Formula; Symmetry; Case; Method; Remark; Result; experiment
Ca4PdSe6; R-3c, rhombohedral; -; WC; doubtful: it includes the strain energy of another functional's geometry; E_f -1.47 eV per atom; -
In4GaScN6; P3, trigonal; with the lattice vectors of In4GaAlN6; AM05; -; theoretical minimum direct band gap 1.066 eV; -
H4GeNCl3; R3, rhombohedral; -; DFT-LDA; doubtful: it relaxed to a cell whose proportions differ from the given one's by over 8%; E_f -0.89 eV per atom; -
C22H14; P-1; at 1 GPa; HISS; -; theoretical minimum direct band gap 1.171 eV; C22H14 (P-1) at ambient pressure: optical gap = 1.84 eV (single crystal, 20 K, transmission EELS)
Pt2Al; Pmma, orthorhombic; +3% (001) biaxial strain; r²SCAN; -; "longest Al bond length in the first coordination shell 3.071 Å; strain along the (001) plane normal -2.212 %"; -
purple plague (AuAl2); -; -; r2SCAN+D4; -; bulk modulus B_0 123 GPa; -
NaLiGeTeO6; R3, rhombohedral; with the lattice vectors of NaLiTiTeO6; WC; -; electron effective mass m* 0.47 m₀; -
Cd5CuO6; P31m, trigonal; -; SevenNet-l3i5 (machine-learned potential); -; "G_VRH 16.11 GPa; VRH-averaged elastic modulus E 45.77 GPa; elastic constant C11 124.5 GPa; elastic constant C12 94.92 GPa; elastic constant C13 82.24 GPa; elastic constant C33 107.3 GPa"; -
CoAuCuBi3; P-3m1, trigonal; -2.4% (11-20) biaxial strain; MACE-MPA-0 (machine-learned potential); -; "strain energy per atom 8.252 meV atom⁻¹; average of the two in-plane principal stresses (tension taken as positive) -2.525 GPa"; -
ZrPdAuIn; F-43m, cubic; -; r2SCAN-L; -; atomic volume 18.9 A^3/atom; -
Co3PtGe4; C2/m, monoclinic; -; SevenNet-0 (machine-learned potential); -; atomic volume 14.0 A^3/atom; -
PbZn7O8; P3m1; -; MS0; -; directionally averaged hole effective mass (harmonic mean) 2.616 m₀; -
Mn2Rh3Sb; P-3m1; -1.5% biaxial strain in the (0001) plane; GGA-PBEsol; -; average of the two in-plane principal stresses (tension taken as positive) -5.533 GPa; -
ordered In0.6Al0.4P; R3m, rhombohedral; -3% (11-20) biaxial strain; r²SCAN; -; "directionally averaged hole effective mass (harmonic mean) 0.296 m₀; strain energy per atom 20.89 meV atom⁻¹; average of the two in-plane principal stresses (tension taken as positive) -4.775 GPa"; -
CaRuO4; I41/amd, tetragonal; -; HSE; -; "theoretical minimum direct band gap 2.544 eV; maximum local spin moment 0.795 Bohr magnetons"; -
Y2Ga2Ge2N; I4/mmm, tetragonal; at 7.5 GPa; r²SCAN; -; ΔV/V -7.252 %; -
ZnAl2GeO6; P-3m1, trigonal; -; rev-vdW-DF2; -; atomic volume 10.8 A^3/atom; -
In8C4S2TeSe; Imm2, orthorhombic; -; HISS; -; theoretical band-gap energy 0.00 eV; -
Nd2CN2O2; P-3m1, trigonal; -; HSE; -; total magnetic moment per atom 0.86 μB/atom; -
B19 MoRh; Pmma, orthorhombic; +2% (100) biaxial strain; r²SCAN; -; atomic volume 14.9 A^3/atom; -
Sn3PtS7Te; R3m, rhombohedral; uniaxial [0001] strain of +1%; LC-ωPBE; -; theoretical minimum direct band gap 5.577 eV; -
ordered Ge0.5Si0.5O2; C2, monoclinic; -; DFT-LDA; -; electron effective mass m* 0.56 m₀; -
InAl2As3; Imm2, orthorhombic; -; DFT-LDA; -; "G_VRH 37.38 GPa; VRH-averaged elastic modulus E 95.03 GPa; isotropic Poisson ratio (VRH) 0.271; H_V (empirical estimate) 5.645 GPa; longitudinal acoustic velocity (polycrystalline average) 5.111 km s⁻¹"; -
Ta4CrW3N4; I4mm, tetragonal; -1.5% (001) biaxial strain; HSE; doubtful; strain energy per atom 12.38 meV atom⁻¹; -
Cu2HgSiS4; I-42m, tetragonal; at 6 GPa; r²SCAN; -; directionally averaged hole effective mass (harmonic mean) 0.562 m₀; -
WCo2Ni; P4/mmm, tetragonal; -; GGA-PBEsol; -; "a-axis lattice constant 3.612 Å; cell parameter along the c axis 3.461 Å; mass per unit volume 13.25 g/cm³; mean nearest-neighbor separation 2.501 Å"; -
Ag2Pb3; P63/mmc; -; GGA-PBEsol; -; "mass per unit volume 10.63 g/cm³; mean nearest-neighbor separation 2.884 Å; average distance from the Pb site to its first coordination shell 3.091 Å"; -
Sr2CaMgCu4Sb4; C2/m, monoclinic; +0.5% (001) biaxial strain; GGA-PBEsol; -; "density of states within about 0.4 eV of the Fermi energy 0.117 states/eV per atom; strain energy per atom 0.331 meV atom⁻¹; average of the two in-plane principal stresses (tension taken as positive) 0.497 GPa"; -
Zr4NiPdGe2Si2; Cm, monoclinic; -; r²SCAN; -; "mass per unit volume 7.172 g/cm³; mean nearest-neighbor separation 2.541 Å; a-axis lattice constant 10.19 Å; b-axis length 3.918 Å; cell parameter along the c axis 9.630 Å; lattice angle β of the conventional cell 118.3 deg"; -
beta-O; R-3m, rhombohedral; -; OFR2; doubtful: it includes the strain energy of another functional's geometry; energy difference ΔE with respect to the C2/m phase 4.63 meV atom⁻¹; -
La2NiAgGe4; Amm2, orthorhombic; -; SevenNet-0 (machine-learned potential); without LO-TO splitting; highest phonon wavenumber at q = 0 (without LO–TO splitting) 248 cm^-1; -
Cu3AsSe4; I-42m; +1.8% shear strain between [100] and [001]; GGA-PBEsol; -; "density of states within about 0.2 eV of the Fermi energy 0.334 states/eV per atom; strain energy per atom 0.716 meV atom⁻¹; stress in shear 0.589 GPa"; -